First-principles data

InMnAgTe3 [Cm, no. 8]
functional: r²SCAN+rVV10
dω_max/dP: 7.5 cm-1/GPa
−∂ln ν/∂ln V for the topmost phonon mode: 1.62
smallest Gruneisen parameter of phonon modes at 50 cm-1 and above: -0.9
bulk modulus: 43 GPa

alpha-GeTe [R3m]
functional: r²SCAN+rVV10
dω_max/dP: -5.4 cm-1/GPa
−∂ln ν/∂ln V for the topmost phonon mode: -1.30
smallest Gruneisen parameter of phonon modes at 50 cm-1 and above: -2.4
bulk modulus: 36 GPa
expt.: bulk modulus = 36.7 GPa (resonant ultrasound spectroscopy at room temperature)

CuAu-ordered InGaSb2 [P-4m2]
functional: r²SCAN+rVV10
dω_max/dP: 5.2 cm-1/GPa
−∂ln ν/∂ln V for the topmost phonon mode: 1.24
smallest Gruneisen parameter of phonon modes at 50 cm-1 and above: 1.24
bulk modulus: 50 GPa

MgCuSn [F-43m]
functional: r²SCAN
dω_max/dP: 5.8 cm-1/GPa
−∂ln ν/∂ln V for the topmost phonon mode: 1.84
smallest Gruneisen parameter of phonon modes at 50 cm-1 and above: 1.84
bulk modulus: 73 GPa

Sn4Ag4Ho3 [Immm, no. 71]
functional: r²SCAN
dω_max/dP: 4.5 cm-1/GPa
−∂ln ν/∂ln V for the topmost phonon mode: 1.99
smallest Gruneisen parameter of phonon modes at 50 cm-1 and above: 1.7
bulk modulus: 84 GPa

Ga2Hf [I41/amd, no. 141]
functional: r²SCAN
dω_max/dP: 3.0 cm-1/GPa
−∂ln ν/∂ln V for the topmost phonon mode: 1.58
smallest Gruneisen parameter of phonon modes at 50 cm-1 and above: 1.5
bulk modulus: 115 GPa

CdAg2SiSe4 [I-42m, no. 121]
functional: r²SCAN+rVV10
dω_max/dP: 7.5 cm-1/GPa
−∂ln ν/∂ln V for the topmost phonon mode: 1.05
smallest Gruneisen parameter of phonon modes at 50 cm-1 and above: -0.3
bulk modulus: 58 GPa

AgBaSF [P4/nmm, no. 129]
functional: r²SCAN
dω_max/dP: 5.6 cm-1/GPa
−∂ln ν/∂ln V for the topmost phonon mode: 1.10
smallest Gruneisen parameter of phonon modes at 50 cm-1 and above: 1.1
bulk modulus: 58 GPa

Zn3(AsO4)2 [P21/c]
functional: r²SCAN
dω_max/dP: 6.0 cm-1/GPa
−∂ln ν/∂ln V for the topmost phonon mode: 0.44
smallest Gruneisen parameter of phonon modes at 50 cm-1 and above: -1.5
bulk modulus: 66 GPa

InAg7 [Fm-3m, no. 225]
functional: r²SCAN
dω_max/dP: 4.3 cm-1/GPa
−∂ln ν/∂ln V for the topmost phonon mode: 2.60
smallest Gruneisen parameter of phonon modes at 50 cm-1 and above: 2.1
bulk modulus: 100 GPa

BiIn [P4/nmm, no. 129]
functional: r²SCAN+rVV10
dω_max/dP: 1.0 cm-1/GPa
−∂ln ν/∂ln V for the topmost phonon mode: 0.30
smallest Gruneisen parameter of phonon modes at 50 cm-1 and above: 0.3
bulk modulus: 34 GPa

α-Pd3Mg
functional: r²SCAN
dω_max/dP: 3.9 cm-1/GPa
−∂ln ν/∂ln V for the topmost phonon mode: 2.19
smallest Gruneisen parameter of phonon modes at 50 cm-1 and above: 1.9
bulk modulus: 143 GPa

Th6Mn23-type Co23Hf6
functional: r²SCAN
dω_max/dP: 3.7 cm-1/GPa
−∂ln ν/∂ln V for the topmost phonon mode: 2.04
smallest Gruneisen parameter of phonon modes at 50 cm-1 and above: 0.99
bulk modulus: 182 GPa

Zn3(BO3)(PO4) [Cm]
functional: r²SCAN
dω_max/dP: 9.4 cm-1/GPa
−∂ln ν/∂ln V for the topmost phonon mode: 0.74
smallest Gruneisen parameter of phonon modes at 50 cm-1 and above: -1.7
bulk modulus: 103 GPa

Ir3Cr [Pm-3m, no. 221]
functional: r²SCAN
dω_max/dP: 1.6 cm-1/GPa
−∂ln ν/∂ln V for the topmost phonon mode: 2.51
smallest Gruneisen parameter of phonon modes at 50 cm-1 and above: 2.3
bulk modulus: 314 GPa

InCu2Tm2 [P4/mbm, no. 127]
functional: r²SCAN
dω_max/dP: 3.7 cm-1/GPa
−∂ln ν/∂ln V for the topmost phonon mode: 1.65
smallest Gruneisen parameter of phonon modes at 50 cm-1 and above: 0.9
bulk modulus: 83 GPa

LaBa5O6 [C2/m, no. 12]
functional: r²SCAN
dω_max/dP: 5.4 cm-1/GPa
−∂ln ν/∂ln V for the topmost phonon mode: 1.17
smallest Gruneisen parameter of phonon modes at 50 cm-1 and above: 0.9
bulk modulus: 81 GPa

matlockite-type SrClF [P4/nmm]
functional: r²SCAN
dω_max/dP: 6.0 cm-1/GPa
−∂ln ν/∂ln V for the topmost phonon mode: 1.03
smallest Gruneisen parameter of phonon modes at 50 cm-1 and above: 0.9
bulk modulus: 54 GPa
expt.: bulk modulus = 61 GPa

AgIn3P2Te2 [P-4m2]
functional: r²SCAN+rVV10
dω_max/dP: 6.2 cm-1/GPa
−∂ln ν/∂ln V for the topmost phonon mode: 1.13
smallest Gruneisen parameter of phonon modes at 50 cm-1 and above: -0.8
bulk modulus: 56 GPa

Ho4Na5Si4O16F [I-4, no. 82]
functional: r²SCAN
dω_max/dP: 6.4 cm-1/GPa
−∂ln ν/∂ln V for the topmost phonon mode: 0.80
smallest Gruneisen parameter of phonon modes at 50 cm-1 and above: 0.37
bulk modulus: 121 GPa

HfTeO5 [C2/c]
functional: r²SCAN
dω_max/dP: 7.1 cm-1/GPa
−∂ln ν/∂ln V for the topmost phonon mode: 1.66
smallest Gruneisen parameter of phonon modes at 50 cm-1 and above: -9.7
bulk modulus: 209 GPa

SnB5O7F3 [Cmc21, no. 36]
functional: r²SCAN
dω_max/dP: 1.4 cm-1/GPa
−∂ln ν/∂ln V for the topmost phonon mode: 0.03
bulk modulus: 37 GPa

L21 SnVFe2
functional: r²SCAN
dω_max/dP: 2.7 cm-1/GPa
−∂ln ν/∂ln V for the topmost phonon mode: 1.73
smallest Gruneisen parameter of phonon modes at 50 cm-1 and above: 1.73
bulk modulus: 149 GPa

FePO4 [Cmcm]
functional: r²SCAN+U
dω_max/dP: 4.9 cm-1/GPa
−∂ln ν/∂ln V for the topmost phonon mode: 0.44
smallest Gruneisen parameter of phonon modes at 50 cm-1 and above: 0.12
bulk modulus: 104 GPa
expt.: bulk modulus = 104 GPa (high-pressure neutron powder diffraction)

Pd3Cu [Pm-3m]
functional: r²SCAN
dω_max/dP: 3.1 cm-1/GPa
−∂ln ν/∂ln V for the topmost phonon mode: 2.43
smallest Gruneisen parameter of phonon modes at 50 cm-1 and above: 2.2
bulk modulus: 179 GPa

PbBrF [P4/nmm, no. 129]
functional: r²SCAN
dω_max/dP: 0.1 cm-1/GPa
−∂ln ν/∂ln V for the topmost phonon mode: 0.02
smallest Gruneisen parameter of phonon modes at 50 cm-1 and above: 0.02
bulk modulus: 33 GPa

stannite SnCdAg2Se4
functional: r²SCAN+rVV10
dω_max/dP: 5.5 cm-1/GPa
−∂ln ν/∂ln V for the topmost phonon mode: 1.26
smallest Gruneisen parameter of phonon modes at 50 cm-1 and above: -1.2
bulk modulus: 53 GPa

LiBC [P63/mmc, no. 194]
functional: r²SCAN
dω_max/dP: 6.2 cm-1/GPa
−∂ln ν/∂ln V for the topmost phonon mode: 0.67
smallest Gruneisen parameter of phonon modes at 50 cm-1 and above: 0.14
bulk modulus: 129 GPa

PbSnTe2 [R3m]
functional: r²SCAN+rVV10
dω_max/dP: 0.3 cm-1/GPa
−∂ln ν/∂ln V for the topmost phonon mode: 0.10
smallest Gruneisen parameter of phonon modes at 50 cm-1 and above: 0.0
bulk modulus: 28 GPa

Rb3As [P63/mmc, no. 194]
functional: r²SCAN+rVV10
dω_max/dP: 13.9 cm-1/GPa
−∂ln ν/∂ln V for the topmost phonon mode: 1.70
smallest Gruneisen parameter of phonon modes at 50 cm-1 and above: 0.9
bulk modulus: 13 GPa

Y2Mo4O15 [P21/c]
functional: r²SCAN
dω_max/dP: 5.4 cm-1/GPa
−∂ln ν/∂ln V for the topmost phonon mode: 0.24
smallest Gruneisen parameter of phonon modes at 50 cm-1 and above: -1.4
bulk modulus: 43 GPa

Sn2TiO4 [P42/mbc, no. 135]
functional: r²SCAN
dω_max/dP: 5.1 cm-1/GPa
−∂ln ν/∂ln V for the topmost phonon mode: 0.58
smallest Gruneisen parameter of phonon modes at 50 cm-1 and above: -0.7
bulk modulus: 73 GPa